Simulation summary

At the HSE06+D3(BJ) level, Sc2Cl2I3Br [P1] shows a calculated band gap Eg of 3.09 eV.
At the LAK level, Y2S2Te [Immm] shows a calculated band gap Eg of 2.31 eV.
At the HSE06 level, ZnHfN2 [I-42d] shows a calculated band gap Eg of 3.26 eV.
According to evGW@r2SCAN, stannite-type Cu2CdSiTe4 (+1.5% biaxial strain in the (001) plane) has a calculated band gap Eg of 1.02 eV.
At the HSE12s level, LaY3Ag2 [P4/mmm] shows a calculated band gap Eg of 0.00 eV.
At the PBEsol level, Ga2AlBN4 [P-42m] (+1.5% biaxial strain in the (001) plane, other dimensions held) shows a calculated band gap Eg of 2.72 eV.
At the PBEsol level, gallium niobate [F-43m] (on the lattice of AlNbO4) shows a calculated band gap Eg of 5.24 eV.
At the r²SCAN level, Ca2SiTe4 [I-42m] shows a calculated band gap Eg of 1.68 eV.
According to HSEsol, lithium nitrate [R-3c] has a calculated band gap Eg of 5.26 eV.
At the BEEF-vdW level, Al7P4Sb2As [P1] shows a calculated band gap Eg of 1.47 eV.
At the HSE06 level, AgCd2AlTe4 [I-42m] (at 3 GPa) shows a calculated band gap Eg of 1.99 eV.
According to LDA, Mg2Zn4TeSSe4 [C2/m] has a calculated band gap Eg of 0.00 eV.
According to HISS+SOC, rock-salt HfC [Fm-3m] (+3% biaxial strain in the (111) plane, other dimensions held) has a calculated band gap Eg of 0.00 eV.
At the DD-r2SCANH level, Na2YSbTe4 [P2/m] shows a calculated band gap Eg of 1.61 eV.
According to HSE06, zinc-blende cadmium selenide [F-43m] (-0.8% uniaxial strain along [111]) has a calculated band gap Eg of 1.48 eV. Experiment gives unstrained CdSe (sphalerite, F-43m) a band gap of 1.7 eV (300 K, direct).
At the HSE06 level, Bi4O7 [P-1] (+1.5% biaxial strain in the (100) plane) shows a calculated band gap Eg of 2.24 eV. As measured, unstrained Bi4O7 (P-1) has a band gap of 1.82 eV (powder, UV-vis diffuse reflectance).